DFT results

Pb₂ZrSnO₆ [R3m, no. 160], -0.75% [0001] uniaxial strain | PBE | average volume per atom: 15 A^3/atom
Sr₂SnTiO₆ [Pmm2, no. 25] | PBE | average volume per atom: 13 A^3/atom
ZnO [P4/nmm] | PBE+D3(BJ) | average volume per atom: 13 A^3/atom; vs experimental value: ZnO (P63mc): volume = 11.90 Å³/atom (298 K, diffraction)
C2GeSi [C2/m] | r²SCAN | average volume per atom: 12 A^3/atom
Te [Pm-3m, no. 221] | PW91+SOC | average volume per atom: 33 A^3/atom; vs experimental value: Te (P3121): volume = 33.94 Å³/atom (diffraction)
In₆GaTe₆Se [R3m, no. 160] | PET-MAD-S 1.6 (machine-learned potential) | average volume per atom: 29 A^3/atom
WMoP₂Br₂ [P-6m2, no. 187] | rev-vdW-DF2 | average volume per atom: 19 A^3/atom
AlSb | PET-OMat-S (machine-learned potential) | average volume per atom: 30 A^3/atom; vs experimental value: volume = 28.86 Å³/atom (diffraction)